crystal; space group; case; functional; remark; result; experimental value
CsH; Pm-3m; -; LDA; -; volume per atom 24.0 Å³ per atom; CsH (Fm-3m): volume = 32.40 Å³/atom (diffraction)
TiAsS4; P2/m, #10; -; rev-vdW-DF2; -; average DOS within approximately ±0.2 eV of the Fermi level 0.468 states/eV per atom; -
Mg2BeCd2HgSe6; Pm, #6; -; r²SCAN; -; theoretical E_g 1.54 eV; -
GaBN2; P3m1, #156; (0001) plane strained biaxially by +2%, remaining dimensions unchanged; HSE06; -; "theoretical direct band gap 4.696 eV; harmonic mean of the directional hole effective masses 0.665 m_e"; -
Nb8Al; I4/mmm, #139; -; PET-OMAD-S (machine-learned potential); -; lowest zone-centre optic mode frequency (negative when imaginary) 83.07 1/cm; -
MoPt3; R-3m, #166; -; MACE-MPA-0 (machine-learned potential); -; "stiffness matrix element C44 65.01 GPa; ν (Hill average) 0.361; longitudinal sound velocity v_l (polycrystalline) 4.476 km/s; v_t (polycrystal) 2.085 km/s; Debye characteristic temperature from elastic data 279.9 K"; -
CoCrS2Br2; -; sheet, uniaxial strain of -2% parallel to the shortest primitive vector; PBEsol; -; transverse in-plane strain ε_trans 0.159 %; -
C8H4N2; P21/c, #14; -; DSH; -; theoretical E_g 5.91 eV; -
Ti2Co2SiGe; Pm, #6; ordered, space group Pm, 42% unlike pairs; r²SCAN; -; theoretical E_g 0.00 eV; -
NiCu2Sn4; C2/m, #12; -; HSE06; -; theoretical E_g 0.00 eV; -
HfTa2VO8; C222; -; r²SCAN; -; "average DOS within approximately ±0.4 eV of the Fermi level 0.307 states/eV per atom; DOS spin polarization near E_F 83.97 %; maximum local spin moment 2.407 Bohr magnetons"; -
Hf6Al2O; P-3m1, #164; -; MACE-MPA-0 (machine-learned potential); without LO-TO splitting; highest Γ-point phonon frequency 379 1/cm; -